DFT results

Nb3MoCo2 (Fmm2) by r²SCAN => volume 15.0 Å3/atom
AuTi2V (P42/mmc) by HSE => volume 15.5 Å3/atom
Ag2PbTe4Zn (I-42m), at 3 GPa by GGA-PBEsol => volume 30.2 Å3/atom
LaFClI (R3m), +0.75% biaxial strain in the (0001) plane by rVV10 => volume 28.0 Å3/atom
Ir2ZnZr (Fm-3m) by optB88-vdW => volume 16.0 Å3/atom
Cs2MgPbSe3S (Cm) by HSE => volume 33.7 Å3/atom
NiRhY (Imma) by MS0 => volume 16.2 Å3/atom
NiO2Pd (R-3m) by HSE => volume 10.5 Å3/atom
Nb2AsP (Imm2) by r²SCAN => volume 16.8 Å3/atom
Sn3Si6C (Imm2), +1% biaxial strain in the (001) plane by PET-OMat-S (machine-learned potential) => volume 22.4 Å3/atom
Hf5Si (R32) by PET-OMat-S (machine-learned potential) => volume 20.8 Å3/atom
SC16 GaAs (Pa-3) by GGA-PBEsol => volume 20.8 Å3/atom [experimental value: GaAs (F-43m): volume 22.59 Å³/atom (diffraction)]